Simulation summary

At the PBE level, ordered Mg0.5Zn0.5WO4 [P2] shows a volume of 11.4 Å³ per atom.
According to PBE+D3(BJ), Cl3Hf [P63/mcm] (external pressure of 0.5 GPa) has a volume of 24.7 Å³ per atom.
According to PBE, BaHf4O12PbSr2 [I4/mmm] has a volume of 14.4 Å³ per atom.
At the PBE level, 8H-SZn (-1.6% (0001) biaxial strain) shows a volume of 19.7 Å³ per atom. As measured, unstrained SZn (8-layer polytype, P63mc) has a volume of 19.71 Å³/atom (diffraction).
According to SevenNet-l3i5 (machine-learned potential), ordered Sc0.75Al0.25N [Cmmm] has a volume of 10.9 Å³ per atom.
According to LDA, ordered Si0.5Ge0.3Sn0.2 [R3m] (external pressure of 2 GPa) has a volume of 21.9 Å³ per atom.
According to MEAM (force field), 19H-CSi has a volume of 10.4 Å³ per atom. When CSi (P3m1) is measured, the volume is 10.34 Å³/atom (diffraction).
At the PET-MAD-S 1.6 (machine-learned potential) level, PbPdPtSb [P3m1] shows a volume of 21.5 Å³ per atom.